First-principles data

formula  symmetry  case  theory  Debye characteristic temperature from elastic data [K]  lab value
tetragonal Ti2MoGa  P4/mmm, tetragonal  -  DFT (PBEsol)  395.6  -
cubic CaSn3Se4  Pm-3m, cubic  -  DFT (LDA)  258.0  -
tetragonal Ta2RuNi  P4/mmm, tetragonal  -  DFT (PBEsol)  296.7  -
tetragonal BeTlAlSe4  I-4, tetragonal  -  DFT (PBEsol)  234.2  -
trigonal NaInZrF6  P312, trigonal  -  DFT (PBEsol)  188.6  -
tetragonal LiZn2AlSe4  I-4, tetragonal  -  DFT (PBEsol)  267.8  -
cubic SrPbAlTaO6  F-43m, cubic  -  vdW-DF2  480.9  -
rhombohedral BaCdO2  R-3m, rhombohedral  -  DFT (PBEsol)  200.4  -
orthorhombic In3PAsN  Imm2, orthorhombic  -  DFT (PBEsol)  272.7  -
arsenopyrite (iron arsenide sulfide)  -  at 3 GPa  DFT (PBEsol)  623.0  -
monoclinic Ti4PAsBiSb  P2/m, monoclinic  -  DFT (PBEsol)  352.3  -
orthorhombic ordered Cs0.75K0.25H  Cmmm, orthorhombic  -  hybrid DFT (HSE06)  166.6  -
tetragonal B3N2P  I-4m2, tetragonal  -  vdW-DF3-opt1  1445  -
Be5CdTe6  P31m  -  DFT (PBEsol)  285.6  -
orthorhombic Ba2Co3IrAs4  C222, orthorhombic  -  PET-OMat-S (machine-learned potential)  255.5  BaCo1.5Ir0.5As2 (alloy, I4/mmm): Debye temperature 297 K (calorimetric, T^3 term of relaxation heat capacity)
monoclinic Fe8CoNi3  C2/m, monoclinic  -  SevenNet-l3i5 (machine-learned potential)  392.6  -